Calculated properties

With r2SCAN, we obtain for BeGePAs (I212121, no. 24) a bulk modulus of 84 GPa.
With GFN1-xTB (tight binding), we obtain for rock-salt GeC a density of states N(E) averaged over approximately E_F ± 0.2 eV of 0.478 states/eV per atom, an average electron speed at the Fermi level of 5.483 10⁵ m/s and a total-energy difference E − E_R3m of 959.5 meV per atom.
With r2SCAN+D3(BJ)-ATM, we obtain for γ-Ge3N4 (Fd-3m, no. 227) (+3% uniaxial strain parallel to [111]) (remark: without LO-TO splitting) a maximum zone-center phonon frequency (no LO-TO splitting) of 834 cm-1. Experimentally, unstrained Ge3N4 (Fd-3m) has a highest zone-centre phonon of 856 cm⁻¹ (powder, Raman spectroscopy).
With vdW-DF3-opt1, we obtain for MgZn2S3 (I-4m2, no. 119) (P = 2 GPa) a cell volume per atom of 19.8 A^3/atom.